Computed values

In the lab, unstrained UCdO4 (Cmmm) shows a volume of 14.09 Å³/atom (diffraction). With r2SCAN, we obtain for UCdO4 (Cmmm) (+1.6% uniaxial strain along [001]) a cell volume per atom of 14.3 Å^3/atom.

Calculations on monoclinic Ag2HgSnSTe3 (Cc) with HISS yield a cell volume per atom of 31.1 Å^3/atom.

Calculations on hexagonal Cr3GaC2 (P63/mmc) (+1% axial strain along [11-20] at fixed cross-section) with PBEsol yield a density of states within about 0.4 eV of the Fermi energy of 0.981 states/eV per atom, a spin polarization near E_F of 6.05 %, a maximum atom-resolved spin moment of 0.707 μ_B, an E(ε) − E(0) of 1.033 meV/atom and a σ (uniaxial, tension positive) of 3.250 GPa.

Calculations on Ru4IrCo (P3m1) (-2.4% uniaxial strain along [11-20]) with PBEsol yield a mean strain normal to the load axis of 0.584 %.

Calculations on W5CoRu5Pt (Imm2) with SevenNet-l3i5 (machine-learned potential) yield a frequency of the lowest Γ-point optical mode (negative values denote imaginary frequencies) of 40.25 cm⁻¹.

Calculations on orthorhombic HfTiW2Si4 (Pmmm) with OFR2 yield a density of states within about 0.2 eV of the Fermi energy of 0.532 states/eV per atom.

Calculations on tetragonal URh2Si2 (I4/mmm) (under biaxial strain of +3.6% in the (110) plane, other dimensions fixed) with optB86b-vdW yield a magnetization M of 0.00 μ_B/atom.

Calculations on ZrCoGe (P63/mmc) with HSE06 yield a theoretical band-gap energy of 0.00 eV.